Computed values

## barium silver germanide Ba2Ag5Ge3 (space group P-4m2, no. 115)
r2SCAN results
mean net atomic charge of Ba from Bader analysis: 1.31 e
mean net atomic charge of Ag from Bader analysis: -0.31 e
mean net atomic charge of Ge from Bader analysis: -0.36 e

## thallium neptunium fluoride TlNpF5 (space group Immm, no. 71)
r2SCAN+U results
maximum spin moment within an atomic sphere: 2.53 μ_B

## magnesium palladium silicide Mg3Pd20Si6 (space group Fm-3m, no. 225)
r2SCAN results
interband ε2 at 3 eV: 9.0
interband ε2 at 5 eV: 5.9

## orthorhombic LiCuVO4
HSE06 results
maximum absolute local magnetic moment on Cu (atomic-sphere integration): 0.76 μ_B
measured: ordered moment = 0.31 μB (orthorhombically distorted inverse spinel, single crystal, for Cu, elastic neutron diffraction)

## barium silver sulfide BaAg8S5 (space group P21/m, no. 11)
r2SCAN results
E_above_hull: 0.0 meV per atom
atomization energy per atom: 3.31 eV atom⁻¹
mass per unit volume: 6.58 g/cm³

## Ce-Co-Ru compound Ce2CoRu3 (space group R-3m, no. 166)
r2SCAN results
mean net atomic charge of Ce from Bader analysis: 1.20 e
mean net atomic charge of Co from Bader analysis: -0.14 e
mean net atomic charge of Ru from Bader analysis: -0.75 e

## Ba6As3O (space group Cmc21)
r2SCAN+rVV10 results
volume: 38.1 Å^3/atom

## Ba2Cu2Te2S (space group C2/m, no. 12)
r2SCAN + SOC results
valence-band spin splitting Δv: 0.00 meV
spin-splitting parameter α of the valence band: 0.00 eV Å
magnitude of the conduction-band spin splitting: 0.00 meV
conduction band spin splitting parameter αc: 0.00 eV Å